{"compound": "half-Heusler YNiSb", "system": "P = 3 GPa", "method": "PBEsol", "cell volume per atom [Å^3/atom]": 20.0, "measured": "YNiSb (F-43m) at ambient pressure: volume = 20.96 Å³/atom (diffraction)"}
{"compound": "MgGeN2", "space_group": "R3m", "system": "-1.5% biaxial strain in the (0001) plane", "method": "PBEsol", "cell volume per atom [Å^3/atom]": 11.7}
{"compound": "Ba2SeS", "space_group": "P4/mmm", "method": "PET-OMAD-S (machine-learned potential)", "cell volume per atom [Å^3/atom]": 33.6}
{"compound": "alpha-Ti", "system": "P = 15 GPa", "method": "PBEsol", "cell volume per atom [Å^3/atom]": 15.0, "measured": "Ti (P63/mmc) at ambient pressure: volume = 17.66 Å³/atom (diffraction)"}
{"compound": "cubic TaWTiRu", "space_group": "F-43m, cubic", "method": "MACE-MPA-0 (machine-learned potential)", "cell volume per atom [Å^3/atom]": 15.9}
{"compound": "antifluorite Li2Se", "space_group": "Fm-3m", "method": "PBEsol", "cell volume per atom [Å^3/atom]": 17.5, "measured": "volume = 18.05 Å³/atom (diffraction)"}
{"compound": "zinc-blende ZnS", "system": "P = 1.5 GPa", "method": "PET-OMAD-S+D3(BJ) (machine-learned potential)", "cell volume per atom [Å^3/atom]": 18.4, "measured": "ZnS (F-43m) at ambient pressure: volume = 19.84 Å³/atom (diffraction)"}
{"compound": "beta-Li3Sb", "method": "PBE", "cell volume per atom [Å^3/atom]": 17.7, "measured": "volume = 17.75 Å³/atom (diffraction)"}
{"compound": "OsSe2", "space_group": "Pa-3", "method": "PBE", "cell volume per atom [Å^3/atom]": 18.0, "measured": "volume = 17.52 Å³/atom (diffraction)"}
{"compound": "CuAu-ordered Ga2AsP", "space_group": "P-4m2", "method": "revPBE+D3(BJ)", "cell volume per atom [Å^3/atom]": 21.2}
{"compound": "orthorhombic AlBN2", "space_group": "Pmc21, orthorhombic", "method": "PBEsol", "cell volume per atom [Å^3/atom]": 8.1}
{"compound": "alpha-Sc", "method": "PBEsol", "cell volume per atom [Å^3/atom]": 23.6, "measured": "volume = 24.81 Å³/atom (diffraction)"}
{"compound": "wurtzite GaN", "system": "uniaxially strained by -2% along [0001]", "method": "PBEsol", "cell volume per atom [Å^3/atom]": 11.2, "measured": "unstrained GaN (P63mc): volume = 11.52 Å³/atom (diffraction)"}
{"compound": "AlCu3", "space_group": "Pmmm", "method": "PBEsol", "cell volume per atom [Å^3/atom]": 12.0}
{"compound": "β-Sn", "space_group": "I41/amd", "method": "PBEsol", "cell volume per atom [Å^3/atom]": 26.9, "measured": "volume = 27.06 Å³/atom (298 K, diffraction)"}
{"compound": "rock-salt LiF", "method": "PET-MAD-S 1.6 (machine-learned potential)", "cell volume per atom [Å^3/atom]": 8.0, "measured": "volume = 8.17 Å³/atom (diffraction)"}
{"compound": "Rb2AgBiCl6", "space_group": "Fm-3m", "method": "CHGNet 0.3.0+D3(BJ) (machine-learned potential)", "cell volume per atom [Å^3/atom]": 30.4}
{"compound": "zinc-blende CdTe", "system": "uniaxially strained by -2% along [111]", "method": "revTPSS", "cell volume per atom [Å^3/atom]": 35.0, "measured": "unstrained CdTe (F-43m): volume = 34.01 Å³/atom (diffraction)"}
{"compound": "sphalerite-type CdSe", "method": "Stillinger-Weber (force field)", "cell volume per atom [Å^3/atom]": 27.7, "measured": "CdSe (P63mc): volume = 28.05 Å³/atom (diffraction)"}
{"compound": "Li", "space_group": "Fm-3m", "method": "PBEsol", "cell volume per atom [Å^3/atom]": 20.2, "measured": "volume = 21.35 Å³/atom (diffraction)"}
{"compound": "rock-salt NaCl", "system": "P = 8 GPa", "method": "PBE", "cell volume per atom [Å^3/atom]": 18.7, "measured": "NaCl (Fm-3m) at ambient pressure: volume = 21.99 Å³/atom (293 K, diffraction)"}
{"compound": "trigonal ordered Ge0.25Si0.75", "space_group": "P3m1, trigonal", "method": "WC", "cell volume per atom [Å^3/atom]": 20.7}
{"compound": "tetragonal ordered In0.5Sc0.5N", "space_group": "P-4m2, tetragonal", "method": "revPBE", "cell volume per atom [Å^3/atom]": 15.7}
{"compound": "tetragonal NiRhAl2", "space_group": "P4/mmm, tetragonal", "method": "PET-OMAD-S (machine-learned potential)", "cell volume per atom [Å^3/atom]": 12.5}
{"compound": "chalcopyrite AgInS2", "space_group": "I-42d, tetragonal", "method": "PET-OMAD-S (machine-learned potential)", "cell volume per atom [Å^3/atom]": 23.9, "measured": "volume = 24.16 Å³/atom (diffraction)"}
{"compound": "tetragonal LaIrSi3", "space_group": "I4mm, tetragonal", "method": "r2SCAN", "cell volume per atom [Å^3/atom]": 18.2, "measured": "volume = 17.99 Å³/atom (diffraction)"}
{"compound": "tetragonal ordered Ga0.5Al0.5Sb", "space_group": "P-4m2, tetragonal", "method": "LDA", "cell volume per atom [Å^3/atom]": 28.1}
{"compound": "cubic Ag", "space_group": "Fm-3m, cubic", "method": "optB86b-vdW", "cell volume per atom [Å^3/atom]": 17.1, "measured": "volume = 16.87 Å³/atom (diffraction)"}
{"compound": "trigonal TaWN", "space_group": "P3m1, trigonal", "method": "r2SCAN", "cell volume per atom [Å^3/atom]": 12.8}
{"compound": "B2 TiOs", "space_group": "Pm-3m", "method": "PET-OMat-S (machine-learned potential)", "cell volume per atom [Å^3/atom]": 14.8, "measured": "volume = 14.61 Å³/atom (diffraction)"}
{"compound": "tetragonal GaAl2N3", "space_group": "I-4m2, tetragonal", "method": "optB88-vdW", "cell volume per atom [Å^3/atom]": 11.0}
{"compound": "tetragonal W3Ti2", "space_group": "I4/mmm, tetragonal", "method": "revPBE", "cell volume per atom [Å^3/atom]": 16.7}